Simulation summary

PBEsol gives Fe3RuCu2Al6 (space group I4mm) a bulk modulus of 172 GPa. r2SCAN+rVV10 gives ZnAu2Pt (space group I-4m2, no. 119) a density of states within about 0.2 eV of the Fermi level of 0.231 states/eV per atom and a mean Fermi velocity of 11.14 10⁵ m/s. HSE06 gives RuNiSrGe2 (space group I-4m2, no. 119) ((001) biaxial strain, ε = +1.5%) a lowest optical phonon at the zone centre (negative if imaginary) of 128.4 cm⁻¹. In the lab, Ba3Lu4O9 (R3) shows a band gap of 5.64 eV (powder, diffuse reflectance). HSE06 gives Ba3Lu4O9 (space group R-3) a calculated band gap of 4.98 eV. PBEsol predicts that CsHF (space group C2/m, no. 12) (uniaxial strain ∥ [100]: +1.5%) has a static permittivity of 7.0. LDA (VWN)+SOC predicts that AlCdPt2 (space group P4/mmm, no. 123) has a calculated band gap of 0.00 eV. r²SCAN predicts that GaAl2BN4 (space group Pm) has a lowest optical phonon at the zone centre (negative if imaginary) of 178.5 cm⁻¹, a mean electronic relative permittivity of 4.715 and a long-wavelength refractive index (mean over directions) of 2.171. HSE06 predicts that Cu3Ir2Pt (space group P-6m2, no. 187) (+2.25% (0001) biaxial strain, out-of-plane dimension fixed) has a lowest optical phonon at the zone centre (negative if imaginary) of 37.53 cm⁻¹. HSE03 gives CuCaGeSi2 (space group I4mm, no. 107) (lattice parameters set to CaPtGeSi2 values) a calculated band gap of 0.00 eV. HSE06 gives In3Al2P4Sb (space group Imm2) (+1.6% uniaxial strain along [100]) a calculated smallest direct gap of 1.403 eV, an energy relative to the unstrained cell of 1.981 meV/atom and a uniaxial stress, positive in tension of 1.572 GPa. PBEsol predicts that AlGa2BN4 (space group P-42m, no. 111) has a static permittivity of 10.3. PBEsol gives Co2PtNi (space group I4/mmm) (-1% biaxial strain in the (100) plane) a calculated band gap of 0.00 eV. r²SCAN gives ordered Al0.4In0.4Ga0.2N (space group R-3m, no. 166) a calculated band gap of 2.21 eV. TPSS predicts that Nb2Ti (space group Fd-3m, no. 227) has a volume of 18.5 Å³ per atom. PBEsol predicts that CuAg5 (space group Pmmm, no. 47) has an energy of formation of 0.05 eV per atom. Experiment gives TaYO4 (P2/c) a volume of 12.25 Å³/atom (diffraction). CHGNet 0.3.0 (machine-learned potential) gives M'-type TaYO4 a volume of 12.7 Å³ per atom.